DFT results

r2SCAN+rVV10 predicts that Ag2RbS4V (space group Ama2, no. 40) has a volume of 25 Å³/atom.
GGA-PBE predicts that Cu2HfLi2Se4 (space group P222, no. 16) has a volume of 23 Å³/atom.
GGA-PBE predicts that AsMnPt (space group P4/nmm, no. 129) has a volume of 17 Å³/atom.
When MgS (Fm-3m) is measured, the volume is 17.61 Å³/atom (diffraction). r2SCAN meta-GGA gives zincblende MgS a volume of 23 Å³/atom.